First-principles data

We ran r2SCAN on InGa2Sb3 in Cmc21 and found that its volume is 30.8 Å³/atom.

We ran LDA on the yttrium gallium aluminum phosphide YGa4AlP6 in P3m1 and found that its volume is 21.2 Å³/atom.

When SrLuCo4Ge4 in Cmmm is calculated with optPBE-vdW, the volume is 16.5 Å³/atom.

When the lanthanum rhodium nickel boride LaRh2NiB in P4/mmm is calculated with HSE06, the volume is 14.7 Å³/atom.

We ran PBEsol on TaNbCr4 in I-4m2 and found that its volume is 13.5 Å³/atom.

We ran r2SCAN on cotunnite-type PbBr2 in Pnma (at 2 gigapascals) and found that its volume is 29.2 Å³/atom. Measurements on PbBr2 (Pnma) at ambient pressure find a volume of 30.34 Å³/atom (diffraction).

We ran rigid-ion Morse (force field) on LiNbO3-type ZnTiO3 (biaxially strained by +3% in the (0001) plane) and found that its volume is 10.5 Å³/atom.

When In2AlGaP2Sb2 in Pm is calculated with TM, the volume is 26.7 Å³/atom.